{"formula": "Zn3InAlO6", "sg": "R3m", "case": "ε_biax = -0.5% in the (0001) plane", "xc": "DFT-r2SCAN", "strain-induced change in total energy [meV atom⁻¹]": 0.625, "half-trace of the in-plane stress tensor (compression negative) [GPa]": -1.509}
{"formula": "MnCoPt2Ni4", "sg": "Pmm2", "xc": "DFT-PBE", "E_form [eV per atom]": -0.13}
{"formula": "Mg3InGaO6", "sg": "R3m", "xc": "DFT-PBE", "E_form [eV per atom]": -2.24}
{"formula": "Ti2S3Te", "sg": "P3m1", "case": "on the lattice of Mo2S3Te", "xc": "rev-vdW-DF2", "maximum local spin moment [Bohr magnetons]": 0.277}
{"formula": "Ni2MoO6", "sg": "P42/mnm", "xc": "PBE+U", "mean atomic volume [Å3/atom]": 10.5}
{"formula": "GaAlInP3", "sg": "Cm", "xc": "PET-OMAD-S+D3(BJ) (machine-learned potential)", "mean atomic volume [Å3/atom]": 21.3}
{"formula": "Mo2F5", "sg": "C2/c", "xc": "DFT-r2SCAN", "remark": "not the ground state; doubtful", "hole effective mass mh* harmonically averaged over directions [m₀]": 1.896}
{"formula": "B2 NiAl", "sg": "Pm-3m", "experiment": "shear modulus 71.5 GPa (polycrystal, 295 K), Young's modulus 188 GPa (polycrystal, 298 K), C11 204.6 GPa (single crystal), C12 137 GPa, C44 113 GPa (β2 (CsCl type), single crystal, 298 K), Poisson's ratio 0.31 (single crystal, aggregate average of measured single-crystal constants)", "xc": "SevenNet-l3i5 (machine-learned potential)", "isotropic shear modulus μ (Hill approximation) [GPa]": 45.23, "VRH Young's modulus [GPa]": 124.2, "C11 [GPa]": 190.8, "C12 [GPa]": 148.7, "C44 [GPa]": 75.07, "polycrystalline Poisson's ratio ν (Hill average)": 0.373}